Experiment gives WS2 (R3m) an ionisation energy of 5.74 eV (film, 1 layer). With PBEsol, we obtain for a sheet of 2H-WS<sub>2</sub> (space group No. 194) (3-layer slab) a valence band maximum below the vacuum level of 5.27 eV. With PBE, we obtain for LiAgMgC<sub>2</sub>O<sub>6</sub> (space group No. 1) an electron effective mass m* of 0.91 m_0. Calculations on the (11-20) Al<sub>2</sub>NP surface (space group No. 156) (5.2 Å thick) with LDA yield a calculated bandgap of 1.33 eV. Calculations on PbHgSe2 (space group R3m) with r2SCAN+D3(BJ) yield a reciprocal of the direction-averaged inverse hole effective mass of 1.050 m_0. Calculations on a (101) film of Bi2O2Te (about 8 Å thick (on the ordered crystal's own axes), with As for the outermost Bi) with PBEsol yield an average distance from each atom to its closest neighbor of 2.191 Å, a vertical height h between the lowest and highest atoms of 5.375 Å and a nearest-neighbor distance between a substituted site and the rest of the film of 1.821 Å. With PBE+D3(BJ), we obtain for a sheet of Sn<sub>4</sub>S<sub>5</sub>Se<sub>3</sub> (space group No. 8) (2-layer slab) (remark: doubtful) a valence band maximum below the vacuum level of 6.02 eV. With PBEsol, we obtain for SnSiGeC<sub>3</sub> (space group No. 8) a crystallographic density D<sub>x</sub> of 5.566 g/cm³, an average distance from each atom to its closest neighbor of 1.950 Å, an a of 5.708 Å, a lattice constant b of 9.886 Å, a c of 8.104 Å and a β (conventional cell) of 90.01 deg. Calculations on the (010) Fe<sub>3</sub>Ni surface (space group No. 65) (7.8 Å thick) with WC yield a density of states within about 0.2 eV of the Fermi energy of 1.005 states/eV per atom, a spin polarization ratio near the Fermi energy of -32.24 % and a maximum atom-resolved spin moment of 2.752 μB. Calculations on TaWMo (space group P3m1) with PBEsol (remark: doubtful: it includes the strain energy of another functional's geometry) yield a ΔH<sub>f</sub> of -0.08 eV atom⁻¹. With revPBE, we obtain for InAlO<sub>3</sub> (space group No. 8) a ΔH<sub>f</sub> of -2.06 eV atom⁻¹. With PBE, we obtain for Sn replacing In in InGaAsSb (space group No. 156) (25% Sn-doped) an a of 4.414 Å, a c of 7.182 Å, a mean dopant-site bond length (CN = 4) of 2.789 Å and a relative change in mean atomic volume of 1.464 %. With MACE-MPA-0 (machine-learned potential), we obtain for InGa<sub>4</sub>P<sub>5</sub> (space group No. 160) a lowest q = 0 optical phonon frequency ν<sub>opt</sub> (minus sign if imaginary) of 48.64 cm-1. Calculations on a neutral Li interstitial in θ-Al2O3 (space group C2/m) (30-atom cell) with PBE yield a max. displacement of host atoms of 0.245 Å. With LDA, we obtain for the (100) ZrLi surface (space group No. 129) (4.5 Å thick) (remark: doubtful: it includes the strain energy of another functional's geometry) a surface energy γ of 1.35 J/m^2. With r2SCAN, we obtain for MoAl5 (space group P6322) a density of states within about 0.4 eV of the Fermi energy of 0.189 states/eV per atom. Calculations on Hf<sub>2</sub>SiGeTe<sub>8</sub> (space group No. 8) with PBE+D3(BJ) yield an enthalpy of mixing ΔH<sub>mix</sub> from the Cmc21 end members HfGeTe<sub>4</sub> and HfSiTe<sub>4</sub> of 0.791 meV atom⁻¹.